Computed values

Q: What does PET-OMat-S+D3(BJ) (machine-learned potential) give for MoWS2Te2 in P3m1, #156?
A: The volume is 20.4 Å³/atom.

Task: estimate the PBEsol result for titanium(IV) oxide in Fd-3m, #227.
Answer: lattice constant a 8.344 Å, density 1.826 g/cm³, mean distance to the nearest neighbour 1.806 Å, shortest distance from O to its first shell of neighbours 1.806 Å and longest distance from O to its first shell of neighbours 1.806 Å
Experiment gives TiO2 (rutile, P42/mnm) a density of 4.26 g/cm³ (specific gravity).

Task: estimate the PBEsol result for hcp Cu in P63/mmc (-2.4% biaxial strain in the (11-20) plane) (remark: doubtful).
Answer: energy relative to the unstrained cell 11.09 meV/atom

Task: estimate the CHGNet 0.3.0+D3(BJ) (machine-learned potential) result for Cd2SeS in P-4m2, #115.
Answer: lowest optical phonon at the zone centre (negative if imaginary) 48.54 cm⁻¹

Task: estimate the PBE result for NbTaLu2O8 in P2, #3 (-2.25% uniaxial strain parallel to [100]).
Answer: longest distance from Lu to its first shell of neighbours 3.042 Å and mean transverse strain 2.993 %

Q: What does PBE+D3(BJ) give for MoWS2Se2 in P-6m2, #187 (-0.75% uniaxial strain parallel to [1-100]) (remark: doubtful)?
A: The mean electron mass is 0.50 m_e.

Q: What does SevenNet-l3i5 (machine-learned potential) give for strontium magnesium niobate in P-3m1, #164 (remark: without LO-TO splitting)?
A: The top optical phonon is 811 cm-1.

Q: What does r2SCAN+D3(BJ) give for ruthenium tribromide in P63/mcm, #193 (-2.4% (0001) biaxial strain)?
A: The lattice constant a is 6.300 Å, the lattice constant c is 5.843 Å, the density is 5.636 g/cm³, the mean distance to the nearest neighbour is 2.493 Å, the shortest distance from Ru to its first shell of neighbours is 2.493 Å and the longest distance from Ru to its first shell of neighbours is 2.493 Å.
In experiments on unstrained RuBr3 (P63/mcm), a = 6.487, c = 5.859 Å (293 K, diffraction). In experiments on unstrained RuBr3 (hexagonal, P63/mcm), the density is 5.3 g/cm³.

Q: What does PBEsol give for cubic strontium titanium trioxide?
A: The shear modulus (Hill average) is 117.7 GPa, the Young's modulus (Hill average) is 291.5 GPa, the elastic constant C11 is 349.6 GPa, the elastic constant C12 is 103.4 GPa and the elastic constant C44 is 114.3 GPa.
As measured, SrTiO3 (Pm-3m) has a shear modulus of 112.8 GPa (pulse-echo ultrasonics at ambient conditions), a Young's modulus of 285 GPa, a C11 of 318.1 GPa (single crystal, 293 K, ultrasonic), a C12 of 104 GPa (cubic perovskite, resonant ultrasound spectroscopy) and a C44 of 123.6 GPa (cubic, single crystal).

Task: estimate the PET-OMAD-S (machine-learned potential) result for Zr2HfCN2 in C2, #5 (ordered, space group C2, 56% unlike pairs).
Answer: shear modulus (Hill average) 150.5 GPa, Young's modulus (Hill average) 372.2 GPa, highest zone-centre vibration of the computed cell 626.3 cm⁻¹ and energy relative to the Imm2 order -1.606 meV/atom

Q: What does r2SCAN give for AlGaIn2P4 in R3m, #160?
A: The energy of formation is -0.47 eV/atom.

Q: What does PBE+U give for Fe2HgAs4O14 in P-1, #2?
A: The lattice constant a is 5.129 Å, the lattice constant b is 7.244 Å and the lattice constant c is 8.384 Å.

Task: estimate the LDA result for Ta2YLuO8 in C2, #5 (remark: doubtful: it includes the strain energy of another functional's geometry).
Answer: energy of formation -3.65 eV/atom

Task: estimate the LAK result for Pt2VSi3 in Pmc21, #26 (remark: doubtful: it includes the strain energy of another functional's geometry).
Answer: energy of formation -0.55 eV/atom

Q: What does PET-MAD-S 1.6 (machine-learned potential) give for Ti2Li4SiGeO10 in P-4m2, #115 (+2.4% (001) biaxial strain)?
A: The volume is 10.5 Å³/atom.

Task: estimate the r2SCAN result for AlSc3YN5 in R3m, #160.
Answer: static permittivity 45.4